Experiment gives unstrained MgSiO3 (enstatite, Pbca) a band gap of 8.8 eV (300 K, normal-incidence specular reflectance). DD-RSH-CAM predicts that post-perovskite magnesium metasilicate ([100] axis strained uniaxially by +1.2%) has a calculated energy gap of 8.84 eV. Experimentally, ZnTe (P63mc) has a band gap of 2.3 eV (nanostructure, micro-photoluminescence of single nanowires at room temperature). GW (G0W0@PBE) gives hexagonal zinc telluride (P63mc) a calculated energy gap of 2.28 eV. HSE06 predicts that Ga1 Ir1 Mn1 Ru1 (R3m) has a DOS within ~0.4 eV of E_F of 0.329 states/eV per atom and a largest on-site spin moment of 3.860 μ_B. r²SCAN gives Zr2NbB4 (Immm) a reflectance R at λ = 589 nm of 52.48 %, a refractive index n (λ = 589 nm) of 3.378, an imaginary refractive index (589 nm) of 3.044, a refractive index n (λ = 193 nm) of 2.143 and an imaginary refractive index (193 nm) of 2.050.